cuprite (Cu₂O), (1 1 1) slab, 9.7 Å thick layer / LDA / calculated minimum vertical band gap: 0.570 eV [expt.: bulk Cu2O (Pn-3m): band gap 2.17 eV (300 K, direct)]
alpha-PbF2 in Pnma, (010) surface, 5.8 Å film / PBE / calculated minimum vertical band gap: 4.336 eV [expt.: bulk PbF2 (Fm-3m): band gap 5.84 eV (298 K, reflectance)]
rhombohedral Sn₂CGe (112̄0) in No. 160, 3.9 Å thick layer / LDA / calculated minimum vertical band gap: 0.682 eV
monoclinic In₂Ga₃As₄Sb (0 1 0) in No. 8, 6.3 Å thick layer / PBEsol / calculated minimum vertical band gap: 0.566 eV
alpha-CuInSe₂ (1 1 0), 8.2 Å thick layer / PBE / calculated minimum vertical band gap: 0.712 eV [expt.: bulk CuInSe2 (chalcopyrite, I-42d): band gap 1.02 eV (300 K)]
vacancy-ordered double perovskite Cs₂TeI₆ / PW91 / calculated minimum vertical band gap: 1.560 eV
LiSiNO in Pca21, (100) surface, 13.0 Å film / HSE06@PBE / calculated minimum vertical band gap: 5.216 eV
zinc-blende ZnSe in F-43m, (110) surface, 10.0 Å film / HSE06@PBE / calculated minimum vertical band gap: 2.756 eV [expt.: bulk ZnSe (F-43m): band gap 2.71 eV (direct)]
tetragonal BaHCl (1 0 0) in No. 129, 10.9 Å thick layer / PBEsol / calculated minimum vertical band gap: 3.305 eV
trigonal SnSi₃ (112̄0) in No. 156, slab thickness 8.0 Å, H-passivated / PBEsol / calculated minimum vertical band gap: 1.864 eV
tetragonal SnHfO₄ (1 1 0) in No. 109, 4.8 Å thick layer / LDA / calculated minimum vertical band gap: 2.311 eV
Janus SnSSe, nanosheet, 2 layers thick / LDA (VWN) / calculated minimum vertical band gap: 1.049 eV
orthorhombic KLaHf₂O₆ (1 0 0) in No. 44, 8.8 Å thick layer / PBEsol (remark: doubtful: the cells may differ in a second way, such as a distortion that only some of them made, so their differences needn't come from the stated change) / calculated minimum vertical band gap: 3.628 eV
monoclinic Sb₄Te₃Se₃ (0 1 0) in No. 8, 6.2 Å thick layer / LDA / calculated minimum vertical band gap: 0.293 eV
AlGaMgO4 in R3m, (11-20) surface, 6.3 Å film / LDA / calculated minimum vertical band gap: 2.545 eV
orthorhombic SnSi₂Ge₃ (0 1 0) in No. 44, slab thickness 18.0 Å, H-passivated / HSE06@PBE / calculated minimum vertical band gap: 1.060 eV
antifluorite Na₂S (1 1 0) in No. 225, 9.3 Å thick layer / HSE06@PBE / calculated minimum vertical band gap: 3.263 eV
orthorhombic Pb₂TiSnO₆ (0 1 0) in No. 38, 16.0 Å thick layer / LDA / calculated minimum vertical band gap: 2.010 eV
monoclinic In₃GaSe₃S in No. 6, nanosheet, 1-layer slab / PBE+D3(BJ) / calculated minimum vertical band gap: 1.768 eV
sphalerite-type CdTe / HSE06 / calculated minimum vertical band gap: 1.659 eV [expt.: band gap 1.44 eV (β, 300 K)]
orthorhombic In₂AlAsSb₂ (0 1 0) in No. 44, 19.8 Å thick layer / HSE06@PBE / calculated minimum vertical band gap: 0.826 eV
cubic NaAsF₆ (0 0 1) in No. 225, 12.1 Å thick layer / HSE06 / calculated minimum vertical band gap: 7.546 eV
alpha-cristobalite SiO₂ (0 0 1), 12.0 Å thick layer / r2SCAN / calculated minimum vertical band gap: 4.468 eV [expt.: bulk SiO2 (P42/mnm): optical gap 8.75 eV (single crystal, 290 K, optical absorption threshold)]
tetragonal Ge₃Si in No. 115 / HSE03 / calculated minimum vertical band gap: 0.953 eV